Calculations on ScZrMoTc3 (#160) with r²SCAN with the coupling to phonons yield a Sommerfeld constant γ from r2SCAN of 23.08 mJ/(mol K²). With DFT (r2SCAN), we obtain for LiPbTb3Te3 (#221) a volume per atom of 29.7 Å3/atom. With DFT (r2SCAN), we obtain for Li2Th(CN2)3 (#151) (window: 120 400) (remark: with a line 95% as strong at 341 cm⁻¹) a position of the strongest Raman peak between 120 and 400 cm⁻¹ of 266 cm-1. With rev-vdW-DF2, we obtain for paraelectric SbSI (#62) a volume per atom of 29.9 Å3/atom. Experimentally, SbSI (Pnma) has a volume of 29.73 Å³/atom (diffraction). With DFT (r2SCAN), we obtain for Nb6GaPb (#200) (remark: the magnetic order is undecided) a maximum local magnetic moment of 0.14 μ_B, a magnetisation μ0M of 0.13 T, an unsigned degree of spin polarisation at EF of 4 % and an energy of the lowest non-ferromagnetic order relative to the ferromagnetic state of 4 meV per magnetic atom. With DFT (r2SCAN), we obtain for Mg2SiO4 (#36) a me* of 0.40 m0. With DFT (r2SCAN), we obtain for HfCu2Si2 (I4/mmm) a magnetization M of 0.00 μB per atom. Calculations on SrRh2B2 (#70) with r²SCAN, for the best-conducting or the mean polarisation yield a lowest plasmon energy for the electric field along the most conductive direction or averaged over directions of 12.89 eV. With DFT (r2SCAN), we obtain for FeRh3 (#221) a magnetization M of 0.00 μB per atom. With DFT (r2SCAN), we obtain for InAl2As3 (Imm2) a high-frequency relative permittivity of 9.19. Calculations on Li2NiGe (#216) with DFT (r2SCAN) yield a magnetization M of 0.00 μB per atom. With the Bethe-Salpeter equation (on r²SCAN's bands), we obtain for alpha-CuAlCl4 a Bethe-Salpeter binding energy Eb of the first singlet exciton of 1.088 eV, an energy of the first bright exciton relative to the lowest singlet exciton of 0.000 meV, a splitting between the lowest singlet and the first non-dark singlet of 0.000 meV, a total oscillator strength f_tot of the first bright exciton of 0.72 per nm³, a polarization-maximized oscillator strength of the lowest bright excitonic transition of 1.1 per nm³ and an exciton singlet–triplet splitting of 338.1 meV. With r²SCAN+rVV10, we obtain for Al5GeSb4 (#82) an E_form of -0.13 eV/atom. Calculations on PbHg2SeS2 (#1) with HSE06+D3 yield a calculated lowest direct bandgap of 2.34 eV, a volumetric mass density of 8.27 g/cm³ and an energy above the lowest-energy combination of other phases of 32 meV atom⁻¹. With DFT (r2SCAN), we obtain for CuIn6 (#123) a volume per atom of 24.1 Å3/atom. Calculations on Na3BN2 (#139) with hybrid DFT (HSE06) yield a calculated energy gap of 2.20 eV.